Simulation summary

Q: What does r2SCAN meta-GGA give for In4Ga [P4/nbm]?
A: The plasma frequency is 7.17 eV, the rms Fermi velocity is 10.5 ×10⁵ m/s, the resistivity times mean free path is 10.6 ×10⁻¹⁶ Ω m², the lowest plasma frequency is 6.89 eV, the highest plasma frequency is 7.30 eV and the resistivity times mean free path along best axis is 10.3 ×10⁻¹⁶ Ω m².

Q: What does r2SCAN meta-GGA give for AgIn [P-6m2, No. 187]?
A: The plasma frequency is 7.64 eV, the rms Fermi velocity is 12.9 ×10⁵ m/s, the resistivity times mean free path is 11.5 ×10⁻¹⁶ Ω m², the lowest plasma frequency is 7.40 eV, the highest plasma frequency is 7.76 eV and the resistivity times mean free path along best axis is 11.3 ×10⁻¹⁶ Ω m².

Q: What does r2SCAN meta-GGA give for CaNi₂H₆ [P6/mmm, No. 191]?
A: The plasma frequency is 3.50 eV, the rms Fermi velocity is 4.37 ×10⁵ m/s, the resistivity times mean free path is 18.0 ×10⁻¹⁶ Ω m², the lowest plasma frequency is 3.45 eV, the highest plasma frequency is 3.53 eV and the resistivity times mean free path along best axis is 17.8 ×10⁻¹⁶ Ω m².

Task: estimate the r²SCAN+U+rVV10 result for Ag3MnCl7 [Cm].
Answer: plasma frequency 0.79 eV, rms Fermi velocity 1.19 ×10⁵ m/s, resistivity times mean free path 107 ×10⁻¹⁶ Ω m², lowest plasma frequency 0.58 eV, highest plasma frequency 0.97 eV and resistivity times mean free path along best axis 83.0 ×10⁻¹⁶ Ω m²

Q: What does r2SCAN meta-GGA give for TiFeGe2 [P4/nmm]?
A: The plasma frequency is 2.93 eV, the rms Fermi velocity is 3.35 ×10⁵ m/s, the resistivity times mean free path is 21.8 ×10⁻¹⁶ Ω m², the lowest plasma frequency is 1.00 eV, the highest plasma frequency is 3.51 eV and the resistivity times mean free path along best axis is 15.4 ×10⁻¹⁶ Ω m².

Q: What does r2SCAN meta-GGA give for Y₂AuAl [P4/mmm, No. 123]?
A: The plasma frequency is 4.39 eV, the rms Fermi velocity is 5.20 ×10⁵ m/s, the resistivity times mean free path is 14.0 ×10⁻¹⁶ Ω m², the lowest plasma frequency is 4.34 eV, the highest plasma frequency is 4.50 eV and the resistivity times mean free path along best axis is 13.6 ×10⁻¹⁶ Ω m².

Task: estimate the r2SCAN meta-GGA result for Ag7Zn2Ga2 [Imm2].
Answer: plasma frequency 6.51 eV, rms Fermi velocity 10.2 ×10⁵ m/s, resistivity times mean free path 12.5 ×10⁻¹⁶ Ω m², lowest plasma frequency 5.98 eV, highest plasma frequency 7.39 eV and resistivity times mean free path along best axis 10.2 ×10⁻¹⁶ Ω m²

Task: estimate the r2SCAN meta-GGA result for CaLaAu₂ [Fm-3m, No. 225].
Answer: plasma frequency 5.17 eV, rms Fermi velocity 6.15 ×10⁵ m/s and resistivity times mean free path 11.7 ×10⁻¹⁶ Ω m²

Task: estimate the r2SCAN meta-GGA result for ZrB₁₂ [Fm-3m, No. 225].
Answer: plasma frequency 6.67 eV, rms Fermi velocity 11.9 ×10⁵ m/s and resistivity times mean free path 13.1 ×10⁻¹⁶ Ω m²
When ZrB12 (Fm-3m) is measured, the plasma energy is 5.5 eV (25 K, fit to reflectivity and ellipsometry).

Q: What does r²SCAN+rVV10 give for La4SnSbO [Cmcm]?
A: The plasma frequency is 2.23 eV, the rms Fermi velocity is 3.16 ×10⁵ m/s, the resistivity times mean free path is 32.8 ×10⁻¹⁶ Ω m², the lowest plasma frequency is 1.67 eV, the highest plasma frequency is 2.63 eV and the resistivity times mean free path along best axis is 24.2 ×10⁻¹⁶ Ω m².

Task: estimate the r2SCAN meta-GGA result for La₂Al₃Ge [Pmm2, No. 25].
Answer: plasma frequency 3.17 eV, rms Fermi velocity 4.91 ×10⁵ m/s, resistivity times mean free path 25.3 ×10⁻¹⁶ Ω m², lowest plasma frequency 2.79 eV, highest plasma frequency 3.57 eV and resistivity times mean free path along best axis 19.5 ×10⁻¹⁶ Ω m²

Task: estimate the r2SCAN meta-GGA result for AgAl₃ [R-3m, No. 166].
Answer: plasma frequency 9.18 eV, rms Fermi velocity 12.7 ×10⁵ m/s, resistivity times mean free path 7.84 ×10⁻¹⁶ Ω m², lowest plasma frequency 9.00 eV, highest plasma frequency 9.54 eV and resistivity times mean free path along best axis 7.42 ×10⁻¹⁶ Ω m²

Task: estimate the r2SCAN meta-GGA result for Sr₃Au₄In₂ [C2/m, No. 12].
Answer: plasma frequency 3.71 eV, rms Fermi velocity 5.02 ×10⁵ m/s, resistivity times mean free path 20.4 ×10⁻¹⁶ Ω m², lowest plasma frequency 2.64 eV, highest plasma frequency 4.74 eV and resistivity times mean free path along best axis 12.3 ×10⁻¹⁶ Ω m²

Q: What does r2SCAN meta-GGA give for Pt2PdSi [Cmcm]?
A: The plasma frequency is 5.18 eV, the rms Fermi velocity is 6.00 ×10⁵ m/s, the resistivity times mean free path is 11.7 ×10⁻¹⁶ Ω m², the lowest plasma frequency is 4.88 eV, the highest plasma frequency is 5.36 eV and the resistivity times mean free path along best axis is 11.0 ×10⁻¹⁶ Ω m².

Task: estimate the r2SCAN meta-GGA result for NpB₄ [P4/mbm, No. 127].
Answer: plasma frequency 2.30 eV, rms Fermi velocity 3.21 ×10⁵ m/s, resistivity times mean free path 31.6 ×10⁻¹⁶ Ω m², lowest plasma frequency 2.10 eV, highest plasma frequency 2.65 eV and resistivity times mean free path along best axis 24.3 ×10⁻¹⁶ Ω m²

Q: What does r2SCAN meta-GGA give for Fe₃Ir₃Si₂ [R3m, No. 160]?
A: The plasma frequency is 4.09 eV, the rms Fermi velocity is 4.02 ×10⁵ m/s, the resistivity times mean free path is 17.0 ×10⁻¹⁶ Ω m², the lowest plasma frequency is 3.43 eV, the highest plasma frequency is 4.39 eV and the resistivity times mean free path along best axis is 14.8 ×10⁻¹⁶ Ω m².

Q: What does r2SCAN meta-GGA give for Hf₂NbPd [P4/mmm, No. 123]?
A: The plasma frequency is 5.27 eV, the rms Fermi velocity is 4.98 ×10⁵ m/s, the resistivity times mean free path is 9.23 ×10⁻¹⁶ Ω m², the lowest plasma frequency is 3.96 eV, the highest plasma frequency is 5.81 eV and the resistivity times mean free path along best axis is 7.69 ×10⁻¹⁶ Ω m².

Q: What does r2SCAN meta-GGA give for Zr₂AgGa₂ [P4/mbm, No. 127]?
A: The plasma frequency is 2.71 eV, the rms Fermi velocity is 3.15 ×10⁵ m/s, the resistivity times mean free path is 22.4 ×10⁻¹⁶ Ω m², the lowest plasma frequency is 2.39 eV, the highest plasma frequency is 3.25 eV and the resistivity times mean free path along best axis is 15.3 ×10⁻¹⁶ Ω m².

Q: What does r²SCAN+rVV10 give for AgRh2Te4 [Fd-3m]?
A: The plasma frequency is 2.69 eV, the rms Fermi velocity is 4.20 ×10⁵ m/s and the resistivity times mean free path is 29.3 ×10⁻¹⁶ Ω m².

Task: estimate the r2SCAN meta-GGA result for Y₂TaIr₄Ge₃ [P-4m2, No. 115].
Answer: plasma frequency 2.36 eV, rms Fermi velocity 2.73 ×10⁵ m/s, resistivity times mean free path 26.6 ×10⁻¹⁶ Ω m², lowest plasma frequency 1.42 eV, highest plasma frequency 2.71 eV and resistivity times mean free path along best axis 20.3 ×10⁻¹⁶ Ω m²

Task: estimate the r2SCAN meta-GGA result for NiPtCuSn [F-43m, No. 216].
Answer: plasma frequency 6.98 eV, rms Fermi velocity 7.64 ×10⁵ m/s and resistivity times mean free path 7.77 ×10⁻¹⁶ Ω m²

Q: What does r²SCAN+rVV10 give for CsAgPuSeS₂ [P2₁/m, No. 11]?
A: The plasma frequency is 0.39 eV, the rms Fermi velocity is 0.88 ×10⁵ m/s, the resistivity times mean free path is 358 ×10⁻¹⁶ Ω m², the lowest plasma frequency is 0.04 eV, the highest plasma frequency is 0.60 eV and the resistivity times mean free path along best axis is 179 ×10⁻¹⁶ Ω m².

Task: estimate the r2SCAN meta-GGA result for LaIr₂Si [Cmcm, No. 63].
Answer: plasma frequency 2.86 eV, rms Fermi velocity 3.89 ×10⁵ m/s, resistivity times mean free path 24.7 ×10⁻¹⁶ Ω m², lowest plasma frequency 2.28 eV, highest plasma frequency 3.64 eV and resistivity times mean free path along best axis 16.5 ×10⁻¹⁶ Ω m²

Q: What does r2SCAN meta-GGA give for HfTiPd₁₄ [P4/mmm, No. 123]?
A: The plasma frequency is 3.99 eV, the rms Fermi velocity is 3.20 ×10⁵ m/s, the resistivity times mean free path is 12.1 ×10⁻¹⁶ Ω m², the lowest plasma frequency is 3.54 eV, the highest plasma frequency is 4.19 eV and the resistivity times mean free path along best axis is 11.2 ×10⁻¹⁶ Ω m².